{"formula": "monoclinic sodium copper fluoride Na2CuF4", "sg": "P21/c, #14", "xc": "r2SCAN+rVV10", "computed energy band gap [eV]": 1.66}
{"formula": "tetragonal mercury aluminum telluride HgAl2Te4", "sg": "I-4, #82", "xc": "GGA-PBE", "computed energy band gap [eV]": 1.12}
{"formula": "rhombohedral lead tin telluride PbSnTe2", "sg": "R3m, #160", "xc": "r²SCAN", "computed energy band gap [eV]": 0.71}
{"formula": "monoclinic CuSBr", "sg": "P21/c, #14", "xc": "HSE06", "computed energy band gap [eV]": 0.76}
{"formula": "trigonal potassium hexafluoroprotactinate(V)", "sg": "P-31c, #163", "xc": "HSE06", "computed energy band gap [eV]": 7.02}
{"formula": "monoclinic barium tellurite", "sg": "P21/m, #11", "xc": "r2SCANh", "computed energy band gap [eV]": 3.86, "observed": "optical gap = 3.8 eV (from a Tauc plot for direct transitions, at an unstated temperature, by diffuse reflectance, on a powder)"}
{"formula": "trigonal intermetallic Mg2TaNi3", "sg": "P-3m1, #164", "xc": "r²SCAN", "computed energy band gap [eV]": 0.00}
{"formula": "tetragonal CdZnSi2As4", "sg": "I-42m, #121", "xc": "GGA-PBE", "computed energy band gap [eV]": 0.00}
{"formula": "trigonal potassium hexafluorotantalate", "sg": "P312, #149", "xc": "r2SCAN0", "computed energy band gap [eV]": 10.19}
{"formula": "hexagonal manganese ruthenium oxide MnRu2O6", "sg": "P63/mcm, #193", "xc": "r2SCAN+U", "computed energy band gap [eV]": 0.37}
{"formula": "monoclinic silver diphosphide", "sg": "P21/c, #14", "xc": "HSEsol", "computed energy band gap [eV]": 1.20}
{"formula": "KTlTe2", "sg": "I-4", "xc": "GGA-PBEsol", "computed energy band gap [eV]": 0.00}
{"formula": "TlLuF6", "sg": "P-6m2", "xc": "HSE06", "computed energy band gap [eV]": 3.84}
{"formula": "monoclinic sodium tetrahydroxocuprate(II)", "sg": "P21/c, #14", "xc": "HSE06", "computed energy band gap [eV]": 4.16}
{"formula": "PbSb2O6-type strontium metaantimonate", "sg": "P-31m, #162", "xc": "DD-r2SCANH with spin-orbit coupling", "computed energy band gap [eV]": 6.52, "observed": "band gap = 5.0 eV (powder, optical)"}
{"formula": "monoclinic intermetallic Lu7Ni2", "sg": "C2/c, #15", "xc": "GGA-PBE", "computed energy band gap [eV]": 0.00}
{"formula": "cubic LiAl3P2S2", "sg": "F-43m, #216", "xc": "r²SCAN", "computed energy band gap [eV]": 1.97}
{"formula": "orthorhombic intermetallic LuAu", "sg": "Pnma, #62", "xc": "r²SCAN", "computed energy band gap [eV]": 0.00, "observed": "LuAu (CsCl type, Pm-3m): band gap = 0 eV (a metal, no gap)"}
{"formula": "RaCa2Cl6", "sg": "P-31m", "xc": "HSE06", "computed energy band gap [eV]": 6.85}
{"formula": "cubic intermetallic Fe3CoRh4", "sg": "Im-3m, #229", "xc": "r²SCAN", "computed energy band gap [eV]": 0.00}
{"formula": "tetragonal Gd3Bi3O8Cl2", "sg": "P4mm, #99", "xc": "GGA-PBE", "computed energy band gap [eV]": 1.54}
{"formula": "orthorhombic lithium metaphosphate", "sg": "Pbcn, #60", "xc": "DD-r2SCANH", "computed energy band gap [eV]": 10.56}
{"formula": "trigonal potassium lutetium chloride K3LuCl6", "sg": "P-31c, #163", "xc": "GGA-PBE", "computed energy band gap [eV]": 5.34}
{"formula": "hexagonal potassium zinc arsenide KZnAs", "sg": "P-6m2, #187", "xc": "HSE06", "computed energy band gap [eV]": 0.98}